Simulation summary

At the HSE06 level, a (112̄0)-oriented surface of rhombohedral ordered In₀.₈Ga₀.₂P in R3m, #160 (8.3 Å film) shows an E_vac − E_VBM of 5.70 eV.
According to HSE06, the (010) surface of SnGe3Te4 in Cm (10.6 Å film) has an E_vac − E_VBM of 4.81 eV.
According to LDA, a (110)-oriented surface of tetragonal ordered Ge₀.₅Si₀.₅O₂ in I4₁md, #109 (8.6 Å film) has an E_vac − E_VBM of 8.73 eV.
According to PBE, a (112̄0)-oriented surface of h-scandium nitride in P6₃/mmc, #194 (9.2 Å film) has an E_vac − E_VBM of 3.08 eV.
At the optB88-vdW level, an atomically thin sheet of Mo₂Se₂TeS shows an E_vac − E_VBM of 5.01 eV.
At the r²SCAN level, a (010)-oriented surface of orthorhombic GeSi₂ in Imm2, #44 (11.7 Å film, hydrogen-capped) shows an E_vac − E_VBM of 4.68 eV.
At the PBE+D4 level, a (110)-oriented surface of zinc-blende ZnO (6.5 Å film) shows an E_vac − E_VBM of 6.03 eV. As measured, ZnO (P63mc) has an ionisation energy of 7.82 eV (photothreshold).
At the HSE03 level, an atomically thin sheet of ordered GaTe₀.₅Se₀.₅ (remark: doubtful) shows an E_vac − E_VBM of 5.97 eV.
According to PBE, a sheet of MoSTe (remark: doubtful) has an E_vac − E_VBM of 5.84 eV.
According to PBE, an atomically thin sheet of SnCr₂SiSe₆ (remark: doubtful) has an E_vac − E_VBM of 5.62 eV.
At the HSE06@PBE level, a (112̄0)-oriented surface of wurtzite cadmium telluride in P6₃mc, #186 (4.7 Å film) shows an E_vac − E_VBM of 6.04 eV. As measured, CdTe (F-43m) has an ionisation energy of 5.72 eV.
At the LDA level, a (101̄0)-oriented surface of wurtzite zinc sulfide in P6₃mc, #186 (16.2 Å film) shows an E_vac − E_VBM of 6.09 eV. In experiments on ZnS (phase not stated), the ionisation energy is 7.5 eV.
At the HSE06 level, tellurium incorporated on the bromine sublattice in a sheet of gold(I) bromide (5.56% Te) (remark: doubtful: the cells may differ in a second way, such as a distortion that only some of them made, so their differences needn't come from the stated change) shows an E_vac − E_VBM of 5.86 eV.
According to r²SCAN, an atomically thin sheet of magnesium titanate has an E_vac − E_VBM of 5.45 eV.
At the PBE0@PBE level, a (101̄0)-oriented surface of greenockite (cadmium sulfide) (7.3 Å film) shows an E_vac − E_VBM of 7.00 eV. Experiment gives CdS (P63mc) an ionisation energy of 7.26 eV (photoemission).
At the r²SCAN+D3(BJ) level, a (112̄0)-oriented surface of trigonal CdHgSTe in P3m1, #156 (6.6 Å film) shows an E_vac − E_VBM of 5.76 eV.
According to PBE+D3(BJ), an atomically thin sheet of hexagonal tungsten disulfide in P6₃/mmc, #194 (3 layers) has an E_vac − E_VBM of 5.12 eV. Experimentally, WS2 (R3m) has an ionisation energy of 5.74 eV (film, 1 layer).
At the rev-vdW-DF2 level, an atomically thin sheet of orthorhombic CrGaS₂Br₂ in Pmm2, #25 (1 layer) shows an E_vac − E_VBM of 6.01 eV.
At the LDA level, a (111)-oriented surface of antifluorite potassium sulfide (17.0 Å film) shows an E_vac − E_VBM of 3.47 eV.
At the PBE level, a (112̄0)-oriented surface of rhombohedral ordered AlP₀.₈As₀.₂ in R3m, #160 (5.9 Å film) shows an E_vac − E_VBM of 5.50 eV.
At the r²SCAN+rVV10 level, an atomically thin sheet of orthorhombic tin monoxide in Pmn2₁, #31 (2 layers) shows an E_vac − E_VBM of 5.50 eV. Experimentally, SnO (P4/nmm) has an ionisation energy of 4.65 eV (film, p-type, measured in air, photoelectron spectroscopy in air).
According to HSE06@PBE, a (101̄0)-oriented slab of gallium arsenide (about 10 Å thick, with P for the outermost As) has an E_vac − E_VBM of 5.55 eV.
According to HSE06, a (112̄0)-oriented surface of trigonal SrBi₂O₆ in P3̄1m, #162 (5.6 Å film) has an E_vac − E_VBM of 8.22 eV.
According to PBE+D3(BJ), an atomically thin sheet of tetragonal Ag₄BrClI₂ in I4mm, #107 (2 layers) (remark: doubtful) has an E_vac − E_VBM of 6.31 eV.